First-principles data

We ran r2SCAN on SrMn2As2 in P-3m1 (remark: not the ground state) and found that its density of states within about 0.2 eV of the Fermi level is 0.828 states/eV per atom, its spin polarisation near the Fermi level is -39.92 % and its largest spin moment on one atom is 3.206 μB. In experiments on SrMn2As2 (trigonal CaAl2Si2-type, P-3m1), the ordered moment is 3.6 μB (for Mn, neutron diffraction). We ran PW91 on hexagonal YGa3 in P6_3/mmc, #194 (remark: doubtful) and found that its density of states within about 0.2 eV of the Fermi level is 0.254 states/eV per atom. We ran PBEsol on hexagonal Pt6Si2Ge in P-6, #174 ([0001], [11-20] shear strain component = +1.8%) and found that its density of states within about 0.2 eV of the Fermi level is 0.204 states/eV per atom, its energy relative to the unstrained cell is 1.322 meV/atom and its shear stress is 1.599 GPa. We ran LDA on Ag2NiSn in Pm and found that its density of states within about 0.2 eV of the Fermi level is 0.431 states/eV per atom. We ran optB88-vdW on NiCuSe2S2 in P2/m (+1.5% uniaxial strain along [001]) and found that its density of states within about 0.2 eV of the Fermi level is 0.544 states/eV per atom. When hexagonal NbCrGe in P-62m, #189 is calculated with PBE, the density of states within about 0.2 eV of the Fermi level is 0.562 states/eV per atom. When trigonal Ag2CuIn in P3m1, #156 is calculated with rev-vdW-DF2 (remark: doubtful: the k-mesh, or the interpolation on it, may be too coarse), the density of states within about 0.2 eV of the Fermi level is 0.299 states/eV per atom. When β-MoGe2 (+0.5% equibiaxial strain in (001)) is calculated with PBE, the density of states within about 0.2 eV of the Fermi level is 0.265 states/eV per atom, the mean Fermi velocity is 3.896 10⁵ m/s, the energy relative to the unstrained cell is 0.848 meV/atom and the mean in-plane stress, positive in tension is 1.743 GPa. We ran PBEsol on RuCuAl in Fmmm (+0.8% uniaxial strain along [001]) and found that its density of states within about 0.2 eV of the Fermi level is 0.611 states/eV per atom, its energy relative to the unstrained cell is 0.433 meV/atom and its uniaxial stress, positive in tension is 1.125 GPa. We ran PBEsol on tetragonal ordered SrIn0.8Al0.2 in P4/mmm, #123 and found that its density of states within about 0.2 eV of the Fermi level is 0.554 states/eV per atom, its shear modulus (Hill average) is 20.01 GPa, its Young's modulus (Hill average) is 49.89 GPa, its elastic constant C11 is 45.29 GPa, its elastic constant C12 is 27.82 GPa and its elastic constant C13 is 26.06 GPa. When MgHfSi in P63/mmc is calculated with PBEsol, the density of states within about 0.2 eV of the Fermi level is 0.665 states/eV per atom, the shear modulus (Hill average) is 56.28 GPa, the Young's modulus (Hill average) is 143.9 GPa, the elastic constant C11 is 166.7 GPa, the elastic constant C12 is 85.99 GPa and the elastic constant C13 is 68.84 GPa. We ran rSCAN on trigonal ordered HfS0.5SeTe0.5 in P3m1, #156 and found that its density of states within about 0.2 eV of the Fermi level is 0.280 states/eV per atom.